Calculated properties

At the DFT-r2SCAN level, Cu1 Mo1 Ti2 (space group #123) (constrained to the Ti2MoAl lattice) shows an average nearest-neighbour interatomic distance of 2.739 Å and an average of the 14 shortest interatomic distances from the Cu site of 2.955 Å.
According to DFT-HSE06, Ag3 Ga1 (space group #221) ((111) biaxial strain, ε = -0.8%) has a lowest zone-centre optic mode frequency (negative when imaginary) of 84.99 cm⁻¹.
At the DFT-PBEsol level, Mo1 Nb1 P3 Ta1 (space group #8) shows a room-temperature resistivity of 21 uOhm cm.
At the DFT (LDA) level, Al4AsSb3 (space group P3m1) (remark: doubtful: the gap is so narrow that the bands may be inverted) shows a mh* (harmonic average over directions) of 0.213 m_e.
At the DFT-HSE06 level, B4N2PAs (space group P3m1) (+0.75% shear strain between [11-20] and [0001]) shows a lowest zone-centre optic mode frequency (negative when imaginary) of 135.8 cm⁻¹.
At the DFT-HSE06 level, Ag1 Au1 Mg2 (space group #119) (remark: doubtful: it includes the strain energy of another functional's geometry) shows a relative energy E_rel (reference: Fm-3m structure) of 47.18 meV/atom.
At the DFT-r2SCAN level, Al2 As1 Bi1 (space group #122) shows a lowest zone-centre optic mode frequency (negative when imaginary) of 61.85 cm⁻¹.
According to MACE-MPA-0 (machine-learned potential), HfZrGe2As2 (space group P4mm) (remark: without LO-TO splitting) has a highest Γ-point phonon frequency of 212 cm⁻¹.
According to DFT-r2SCAN, Al1 Ga3 P3 Sb1 (space group #38) has an electron effective mass m* of 0.12 m_e.
At the HSE06+D3(BJ) level, C1 Cl2 Sc2 (space group #166) shows a maximum zone-centre phonon frequency ω_max of the modelled cell of 630.7 cm⁻¹.
According to vdW-DF-C09, LaAuSTe (space group R-3m) has an E_f of -1.2 eV atom⁻¹.
According to HISS, vanadium diantimonide (space group #140) (remark: without LO-TO splitting) has a highest Γ-point phonon frequency of 268 cm⁻¹.
At the DFT-HSE06 level, Cu2CdSiS2Te2 (space group C2) (-1% uniaxial strain along [001]) shows a theoretical VBM–CBM gap of 1.7 eV.
According to DFT-PBEsol, dicalcium cuprate (space group #71) (+2% biaxial strain parallel to (100), zero out-of-plane strain) has a density of electronic states g(E) within roughly 0.2 eV on either side of the Fermi level of 0.120 states/eV per atom, a ΔE vs. the undeformed cell of 11.33 meV/atom and an average in-plane stress (σxx + σyy)/2 (tensile > 0) of 7.068 GPa.
At the PET-OMat-S (machine-learned potential) level, Al3 As4 Ga2 P1 (space group #160) shows a cell volume per atom of 23 Å³/atom.
At the r2SCAN+D4 level, In7 P1 Sb6 (space group #119) shows an E_f of -0.2 eV atom⁻¹.
At the r2SCAN+SOC level, Nb1 Pt1 S3 Se1 (space group #156) (remark: doubtful: it includes the strain energy of another functional's geometry) shows an E_f of -0.8 eV atom⁻¹.
According to DFT-HSE06, Ag1 Ca1 Pd2 Pt2 (space group #44) has a density of electronic states g(E) within roughly 0.2 eV on either side of the Fermi level of 0.417 states/eV per atom.
At the DFT-PBEsol level, Ba2 Br1 N2 (space group #15) (-0.8% axial strain in the [100] direction) shows a lowest zone-centre optic mode frequency (negative when imaginary) of 62.91 cm⁻¹.
According to DFT-PBEsol, Cu1 Ru1 Zr4 (space group #123) has a cell volume per atom of 19 Å³/atom.
At the DFT-PBEsol level, Ag1 Cu2 S4 Sb1 (space group #121) shows an elastic stiffness constant C44 of 29.11 GPa, a Poisson's ratio (Hill) of 0.365, a longitudinal sound velocity vl (polycrystalline) of 4.590 km s⁻¹, a polycrystalline shear wave velocity of 2.115 km s⁻¹ and a Debye temperature ΘD from the average sound velocity of 260.3 K.
At the MS1 level, Hf2 La1 Na1 O6 (space group #146) shows an E_f of -3.4 eV atom⁻¹.
According to PET-MAD-S 1.6 (machine-learned potential), CuAl2-type AgIn2 has a cell volume per atom of 23 Å³/atom. Experiment gives AgIn2 (I4/mcm) a volume of 22.17 Å³/atom (diffraction).
According to MACE-MPA-0 (machine-learned potential), Al1 As1 Ga2 P2 (space group #164) (at 6 GPa) has a lowest zone-centre optic mode frequency (negative when imaginary) of 104.5 cm⁻¹.
At the SevenNet-0 (machine-learned potential) level, Ag3 F7 Zr1 (space group #8) shows a polycrystalline shear modulus in the Voigt-Reuss-Hill approximation of 5.88 GPa, a Young's modulus (Voigt–Reuss–Hill average) of 16.23 GPa, a Poisson's ratio (Hill) of 0.379, a longitudinal sound velocity vl (polycrystalline) of 2.433 km s⁻¹, a polycrystalline shear wave velocity of 1.073 km s⁻¹ and a Debye temperature ΘD from the average sound velocity of 142.5 K.
At the DFT-PBEsol level, SiGe4C (space group P3m1) (at 3 GPa) (remark: without LO-TO splitting) shows a highest Γ-point phonon frequency of 649 cm⁻¹.
At the DFT-PBEsol level, Ag3 Rb1 Te2 (space group #164) ((0001) biaxial strain, ε = -0.8%) (remark: without LO-TO splitting) shows a highest Γ-point phonon frequency of 232 cm⁻¹.
According to DD-RSH-CAM, Cl4 In1 K2 Rb1 (space group #10) has a theoretical lowest direct bandgap of 6.020 eV.
According to DFT-HSE06, Cr3 Fe1 Mo2 (space group #166) has a cell volume per atom of 12 Å³/atom.
At the vdW-DF3-opt1 level, Ba2AgAs (space group R-3m) shows an electron effective mass m* of 0.28 m_e.
At the GFN1-xTB (tight binding) level, C2 Ge1 Si5 (space group #38) shows a lowest zone-centre optic mode frequency (negative when imaginary) of 67.69 cm⁻¹.
According to GW (G0W0@PBE), Cd1 S3 Zn2 (space group #156) has a theoretical VBM–CBM gap of 2.4 eV.